Computed values

Calculations on actinium nickel silicide (Ac3Ni4Si4) [I4/mmm] with r²SCAN+rVV10 yield a crystallographic density D_x of 7.46 g/cm^3, an energy above the lowest-energy combination of other phases of 54 meV per atom, a cohesive energy of 5.23 eV per atom and a DOS at E_F of 0.57 per eV per atom.
Calculations on TlCuZrSe3 [Cmcm] with PET-MAD corrected by r²SCAN, by classical dynamics (remark: an upper limit) yield a log Cu tracer diffusivity (or upper bound) in the defect-free crystal at 600 K of -8.26 log₁₀ of cm²/s and a log₁₀ of the MD-simulated 600 K Cu ionic conductivity σ (defect-free lattice, DFT-corrected machine-learning potential, may be an upper limit) of -3.95 S/cm.
Calculations on iron tantalum silicide (Fe2TaSi) [Fm-3m] with r²SCAN yield a ΔH_f of -0.29 eV per atom.
Calculations on 2H-GaN with a thickness of 20 µm and a doping density of 2.8 × 10¹⁶ cm⁻³ with VASP (PBE) yield a breakdown voltage V_B of 450 V, a log₁₀ tunnelling current density at breakdown of -0.866 A/cm² and an electron v_d at breakdown of 1.03 10⁷ cm/s.
Calculations on ThInPo [I4/mmm] (species: H2O) with r²SCAN yield an energy release (−ΔE) on reactive uptake of H2O of 5.09 eV per molecule and a first-step H2O uptake by mass of 0.5 %.
Calculations on rubidium lutetium tungsten oxide (RbLuW2O8) [P-3m1] with r²SCAN yield a mean atomic volume of 19.5 Å^3/atom.
Calculations on the H2N-Si-O-Si(O)-OH dimer structure at a strain of −1% with PBE yield an energy cost of strain and steric crowding of 0.38 eV per dimer and an ionization potential (IP) of 3.99 eV.
Calculations on platinum iridium chloride (PtIrCl8) [C2/m] with r²SCAN+rVV10 yield a crystallographic density D_x of 4.73 g/cm^3, an energy above the lowest-energy combination of other phases of 36 meV per atom and a cohesive energy of 3.04 eV per atom.
With r²SCAN, we obtain for intermetallic LuCoNi [Imma] a magnetic moment per atom of 0.39 μ_B/atom.
With PBEsol, we obtain for a layer of GaInP2 on +2.1%-strained Ga4PAs3, starting with the cation plane an absolute value of the barrier strain of 1.13 %.
With PBE, we obtain for barium lanthanum indium nitride (Ba2La7In3N3) [Cmmm] a crystallographic density D_x of 6.27 g/cm^3, an energy above the lowest-energy combination of other phases of 48 meV per atom, a cohesive energy of 4.51 eV per atom and a DOS at E_F of 0.59 per eV per atom.
Calculations on AlWN3 [Cc] with HSE06 yield a theoretical band-gap energy of 2.89 eV.
With r²SCAN+rVV10, we obtain for Ba2RuH6 [Fm-3m] a magnetic moment per atom of 0.00 μ_B/atom.
With r²SCAN+rVV10, we obtain for L12 PtAu3 [Pm-3m] a crystallographic density D_x of 19.61 g/cm^3, a cohesive energy of 4.36 eV per atom and a DOS at E_F of 0.404 per eV per atom.
Calculations on the silicon (111) surface strained by −3% with hydrogen on two-thirds of its sites and iodine on the rest with our DFT code (r²SCAN) yield an E_vac − E_CBM of 4.42 eV.
With r²SCAN, we obtain for the (103) surface of PdAc2O4 [I4/mmm] (another cut) a surface energy σ of 1.02 J/m^2.
Calculations on sodium tetrasilicate [P1] with r²SCAN yield a magnetic moment per atom of 0.00 μ_B/atom.
Calculations on Ce2N2Te [I4/mmm] with r²SCAN+rVV10 yield a ΔH_f of -1.83 eV per atom.
Calculations on intermetallic IrZnGa [Pnma] with r²SCAN yield a mean atomic volume of 14.1 Å^3/atom.
Calculations on RbBr2F [P63/mmc] with r²SCAN yield a clamped-ion permittivity ε_∞ computed with the r2SCAN functional of 2.94.
With VASP (PBE, half hole), we obtain for the H3CO-Si(O)(O)-Si-NH2 dimer structure at ε = +0.5% an O 1s chemical shift of 0.57 eV and a Si 2p core-level shift of the left atom of 2.72 eV.
With r²SCAN, we obtain for orthorhombic sodamide a crystallographic density D_x of 1.44 g/cm^3, an energy above the lowest-energy combination of other phases of -84 meV per atom and a cohesive energy of 3.05 eV per atom. In experiments on it, the density is 1.39 g/cm³ (298 K).
Calculations on cadmium gallium sulfide [I-42m] with r²SCAN+rVV10 yield a mean atomic volume of 22.2 Å^3/atom. When CdGa2S4 (I-4) is measured, the volume is 22.37 Å³/atom (diffraction).
With our DFT code (PBEsol), we obtain for Ru: the Ru(0001) surface with 4 Cl added, structure c27e5b an energy relative to the starting structure of -3.25 eV.